{"formula": "Li2O", "sg": "Fm-3m", "xc": "r²SCAN", "volume [Å³/atom]": 8.0, "measured": "volume 8.26 Å³/atom (diffraction)"}
{"formula": "Hf2VCN2", "sg": "P3m1", "xc": "GGA-PBEsol", "volume [Å³/atom]": 10.7}
{"formula": "Lu", "sg": "P63/mmc", "xc": "GGA-PBEsol", "volume [Å³/atom]": 27.5, "measured": "volume 29.69 Å³/atom (diffraction)"}
{"formula": "AgSn2", "sg": "Fm-3m", "xc": "GGA-PBEsol", "volume [Å³/atom]": 24.8}